Within DFT-PBE, zinc-blende NSc is found to have a shear modulus (Hill average) of 45.06 GPa, a Young's modulus (Hill average) of 122.1 GPa, an elastic constant C11 of 171.8 GPa, an elastic constant C12 of 125.1 GPa and an elastic constant C44 of 69.80 GPa.

GaAl6P7 (Cm) (-3% biaxial strain in the (010) plane) was studied in mBJ, where its calculated smallest direct gap equals 2.235 eV.

Within HSE06@PBE, Sb2Te3 (Pnma) (+1.2% uniaxial strain along [001]) (remark: doubtful: the k-points may have missed a band edge, or a crossing of bands) is found to have a calculated band gap of 0.72 eV. Experimentally, unstrained Sb2Te3 (layered quintuple-layer structure, R-3m) has a band gap of 0.2 eV (scanning tunneling spectroscopy).

Within vdW-DF2, CSi (#194) (at a pressure of 2 GPa) (remark: without LO-TO splitting) is found to have a highest zone-center phonon frequency of 973 cm⁻¹. In the lab, CSi (3C (zinc blende), F-43m) at ambient pressure shows a highest zone-centre phonon of 797.5 cm⁻¹ (292 K, FTIR reflectance).

Within DFT-PBEsol, N8Nb5Ti3 (#10) (uniaxially strained by -3% along [010]) (remark: doubtful: the average over energy may be far from the value at the Fermi level itself, and can even change the other way) is found to have a density of states within about 0.4 eV of the Fermi level of 0.444 states/eV per atom.

Al4TeSe2S (P3m1) was studied in PBE0@PBE, where its calculated band gap equals 1.88 eV.

Within DFT (LDA), ordered Si0.5Ge0.125Sn0.375 (#8) is found to have a volume of 24.4 Å³ per atom.

Within PBE+D3(BJ), Al2NP (#156) (remark: without LO-TO splitting) is found to have a highest zone-center phonon frequency of 727 cm⁻¹.

Within SevenNet-0 (machine-learned potential), a two-dimensional (2D) nanosheet of ordered Sn0.5Ge0.5SSe is found to have a formation energy of -0.30 eV per atom.

Within DFT-PBEsol, HfN3TiZr (#156) (+2.25% isotropic strain within the (0001) plane) is found to have a density of states within about 0.2 eV of the Fermi level of 0.351 states/eV per atom, an energy relative to the unstrained cell of 15.47 meV/atom and a mean in-plane stress, positive in tension of 10.24 GPa.

Within DFT-PBE, antifluorite Li2Te (Fm-3m) is found to have a hole mass (harmonic mean over directions) of 0.471 m_e.

Within PET-OMat-S (machine-learned potential), ordered Cd0.5Mg0.5Te0.875Se0.125 (#156) is found to have a lowest optical phonon at the zone centre (negative if imaginary) of 30.81 cm⁻¹.

ordered CuIn0.5Al0.5O2 (#164) was studied in hybrid DFT (HSE06), where its calculated smallest direct gap equals 3.148 eV.

Within PET-OMat-S (machine-learned potential), B2 LuAu (Pm-3m) (-3% biaxial strain in the (111) plane) is found to have an energy relative to the unstrained cell of 18.67 meV/atom and a mean in-plane stress, positive in tension of -4.569 GPa.

S5SeSn3 (#156) was studied in PET-MAD-S 1.6+D3(BJ) (machine-learned potential), where its shear modulus (Hill average) equals 22.35 GPa, its Young's modulus (Hill average) equals 56.42 GPa, its elastic constant C11 equals 126.0 GPa, its elastic constant C12 equals 43.38 GPa, its elastic constant C13 equals 13.14 GPa and its elastic constant C33 equals 37.77 GPa.

Within PBE+D3(BJ), S2Se6VW3 (#6) is found to have a volume of 19.1 Å³ per atom.